First-principles data

In3 Ni4 Ti1 (I4/mmm) was studied in DFT (PBEsol), where its mean density of states in a window of roughly ±0.2 eV centred on E_F equals 0.433 states/eV per atom.
Within HSE12s, YCuS2 (C2/m) (on the lattice of YCuSe2) is found to have a computed minimum direct band gap of 3.041 eV.
Within PET-OMAD-S+D3(BJ) (machine-learned potential), C30H18 (P21/c) (at 2 GPa) is found to have an average volume per atom of 7.9 Å³/atom. In experiments on C30H18 (P21/c) at ambient pressure, the volume is 9.30 Å³/atom (100 K, diffraction).
Within SOGGA, Hf2 Si3 Ti2 (C2/m) is found to have a mean density of states in a window of roughly ±0.2 eV centred on E_F of 0.619 states/eV per atom.
Within r2SCAN meta-GGA, Ag4 Sn1 (R-3m) is found to have a mean density of states in a window of roughly ±0.2 eV centred on E_F of 0.297 states/eV per atom, a VRH shear modulus G of 25.35 GPa, a Young's modulus (Voigt–Reuss–Hill average) of 69.07 GPa, a single-crystal elastic constant C11 of 127.8 GPa, a single-crystal elastic constant C12 of 63.55 GPa and a single-crystal elastic constant C13 of 60.25 GPa.
Within rev-vdW-DF2, N1 S2 (P42nm) is found to have an average volume per atom of 19.2 Å³/atom.
C7H4NiO2S7 (C2/c) (at 1 GPa) was studied in TASK (remark: doubtful), where its directionally averaged hole effective mass (harmonic mean) equals 6.226 m_e.
Co3 Fe4 Ni1 (Pmmm) was studied in PET-OMat-S (machine-learned potential) (remark: without LO-TO splitting), where its maximum zone-center phonon frequency (no LO-TO splitting) equals 286 cm^-1.
Within PET-OMAD-S (machine-learned potential), Mg2CdY3Cu3 (Amm2) (-1.5% biaxial strain in the (001) plane) is found to have an average volume per atom of 20.2 Å³/atom.
Within HISS, C4H10N2O4 (Pccn) (-1% biaxial strain in the (010) plane) is found to have a computed bandgap energy of 7.96 eV.
Ca4 O8 Sn1 W1 (P4/mmm) was studied in MACE-MPA-0 (machine-learned potential) (remark: without LO-TO splitting), where its maximum zone-center phonon frequency (no LO-TO splitting) equals 745 cm^-1.
Ge1 Sn3 Te4 (P2/c) (-3% uniaxial strain along [001]) was studied in mBJ, where its computed bandgap energy equals 0.00 eV.
Within r2SCAN meta-GGA, Br1 Cl2 Rb1 (R-3m) (+1% biaxial strain in the (0001) plane) is found to have a computed bandgap energy of 2.61 eV.
Co7 Sn1 (Fm-3m) was studied in BEEF-vdW, where its net spin moment equals 1.29 μB per atom.
Within r2SCAN meta-GGA, Cd1 Hg1 Te3 Zn1 (P3m1) (remark: without LO-TO splitting) is found to have a maximum zone-center phonon frequency (no LO-TO splitting) of 176 cm^-1.
Within LAK, Hf1 Mo1 Si4 Ti4 (P4/m) (+2.4% uniaxial strain along [110]) is found to have a mean density of states in a window of roughly ±0.2 eV centred on E_F of 0.405 states/eV per atom.
Within HSE06 hybrid DFT, Ba2 Bi1 Nb1 O6 (P-1) is found to have a computed minimum direct band gap of 3.115 eV. In experiments on Ba2 Bi1 Nb1 O6 (double perovskite, R-3), the smallest direct gap is 3.24 eV (film, UV-vis transmission and reflection).
Within DFT (PBEsol), B3 Re1 U1 (P63/mmc) (remark: without LO-TO splitting) is found to have a maximum zone-center phonon frequency (no LO-TO splitting) of 965 cm^-1.
Within mBEEF, Ag1 Hg1 Rb1 Se2 (I-4m2) is found to have an average volume per atom of 28.5 Å³/atom.
Within DFT (PBEsol), cubic perovskite AgNiF3 (remark: doubtful) is found to have a directionally averaged hole effective mass (harmonic mean) of 7.579 m_e.
Mg1 O7 Pb2 Si2 (P-421m) (on the lattice of Ca2MgSi2O7) was studied in DD-r2SCANH, where its computed bandgap energy equals 4.73 eV.
N (P63/mmc) (-2% biaxial strain in the (0001) plane) was studied in TASK, where its computed bandgap energy equals 8.33 eV. As measured, N2 (Pa-3) has an optical gap of 8.5 eV (film, 6 K, VUV absorption).
Ge3 Se1 Te2 (I4/mmm) was studied in DFT-LDA, where its energy at which optical absorption first reaches 10 per micrometre equals 0.640 eV, its optical reflectivity at a wavelength of 589 nm equals 76.99 %, its RI at 589 nm equals 3.365, its optical constant k at λ = 589 nm equals 6.280, its RI at 193 nm equals 1.752 and its optical constant k at λ = 193 nm equals 1.842.
L12 Pt3Al (+2% biaxial strain in the (111) plane) was studied in optB88-vdW, where its mean density of states in a window of roughly ±0.2 eV centred on E_F equals 0.725 states/eV per atom, its mean carrier speed at the Fermi energy equals 3.770 10⁵ m/s, its strain energy equals 12.67 meV per atom and its mean in-plane stress σ_∥ (positive = tensile) equals 6.360 GPa.